Computed values

Rh3Si(101) surface in I4/mcm, 8.6 Å slab by r²SCAN => surface energy 2.07 J/m²
Sc2GaF9 in P-3m1 by r²SCAN => bulk modulus 108 GPa
Ag5Pd4Sn3 in P3m1, Bi_Sn (next to 6 Ag and 6 Sn), 1 in every 12 substituted by HSE06 (remark: doubtful: it includes the strain energy of another functional's geometry) => substitution energy 0.13 eV
BaPdCuSb2 in P4/nmm by N12 => density of states within about 0.4 eV of the Fermi level 0.409 states/eV per atom
wurtzite-stannite CdCu2S4Si, Sb_Si, 1 in every 4 substituted by r2SCAN+D3(BJ) => substitution energy 2.76 eV
B2FeTa2 in P4/mbm, neutral Ta_Fe, periodic cell with 30 atoms by PBEsol => mean outward shift of the defect site's first shell of neighbours 0.025 Å, largest shift of a host atom 0.082 Å
HfNbO8Ti2(010) surface in Cmmm, 10.0 Å slab by r²SCAN => surface energy 0.75 J/m²
YSc4Pd5 in P4/mmm, (101) surface, 13.0 Å film by PBEsol => work function 3.71 eV
F6MoV(10-10) surface in R-3, 4.5 Å slab by r2SCAN+rVV10 (remark: doubtful: it includes the strain energy of another functional's geometry) => surface energy 0.65 J/m²
AgBiCuK4Sb in Cm by PBEsol => formation energy -0.30 eV per atom
Ba2GaMg2 in P-1, Si_Ga, 1 in every 6 substituted by optB88-vdW (remark: doubtful: it includes the strain energy of another functional's geometry) => substitution energy 0.38 eV
FeCoNi3 in Cmcm, (110) surface, 13.8 Å film by PBEsol => work function 4.64 eV
BiCaIn2 in P4/mmm, neutral v_Ca, 32-atom cell, μi = μi(pure element) by r2SCAN+SOC (remark: doubtful: it includes the strain energy of another functional's geometry) => formation energy 1.95 eV
CoScSn4 in Fmmm, Fe_Co, 1 in every 4 substituted by r²SCAN (remark: doubtful: the cells may be in different spin or electronic states, so their differences needn't come from the stated change) => substitution energy 0.26 eV
BaIn2Ir(001) surface in Cmcm, 12.1 Å slab by r2SCAN+SOC => work function 3.58 eV
GeSiC in Cm, B substituting for C (site 1 of 2), 1 in 12 by optPBE-vdW (remark: doubtful: it includes the strain energy of another functional's geometry) => substitution energy -1.27 eV
AlLa2Pd6(10-10) surface in P-3m1, 5.0 Å slab by PBEsol => surface energy 1.32 J/m²
CaGaIr2Si in P4/nmm by HSE06 (remark: doubtful: it includes the strain energy of another functional's geometry) => formation energy -0.91 eV per atom
Ag3AuSn4 in Cmce by r²SCAN => density 8.940 g/cm³, mean distance to the nearest neighbour 2.834 Å, lattice constant a 8.663 Å, lattice constant b 15.29 Å, lattice constant c 5.582 Å, mean distance from Au to its 8 nearest neighbours 2.856 Å
AsMnOSc in P4/nmm, neutral Sc_i, 32-atom cell, μi = μi(pure element) by LDA (remark: doubtful: it includes the strain energy of another functional's geometry) => formation energy 0.22 eV
Ga3La4Sn in Pmm2, Cd_Ga (site 1 of 3), 1 in every 12 substituted by optPBE-vdW => density of states within about 0.4 eV of the Fermi level 1.046 states/eV per atom
CdHg2S2Se in C2 by r2SCAN+D3(BJ) => calculated widest gap near the Fermi level 1.258 eV, calculated gap between filled and empty levels 1.258 eV
Pt2TiZn2(001) surface in C2/m, 13.3 Å slab by r²SCAN => work function 4.64 eV
NbRh2Ru4Ta in P4/mmm, W_Nb, 1 in every 4 substituted by LDA => density of states within about 0.4 eV of the Fermi level 0.926 states/eV per atom
HgZn3O4 in Pmn21 by HSE06 (remark: doubtful) => calculated widest gap near the Fermi level 1.239 eV
Cu2SSe2Si in Cmc2_1 by LDA (remark: doubtful: it includes the strain energy of another functional's geometry) => formation energy -0.28 eV per atom
β-tungsten diphosphide by HISS => calculated band gap 0.00 eV; vs measured: band gap 0 eV (a metal, no gap)
C3Ge2Si3 in Amm2, neutral v_C (site 1 of 2), periodic cell with 32 atoms by GFN1-xTB (tight binding) => density of states within about 0.4 eV of the Fermi level 0.087 states/eV per atom
GaLa2Zn7 in P-4m2 by r²SCAN => density of states within about 0.4 eV of the Fermi level 0.533 states/eV per atom
Ga2SiO in Fdd2 by r²SCAN => lattice constant c 10.49 Å, density 4.592 g/cm³, mean distance to the nearest neighbour 2.147 Å, mean distance from Si to its 4 nearest neighbours 2.363 Å
AcClS(110) surface in F-43m, 12.3 Å slab by r²SCAN => surface energy 0.51 J/m²
Cd2HgMgTe4 in R3m by PBEsol (remark: without LO-TO splitting) => highest zone-center phonon 256 cm⁻¹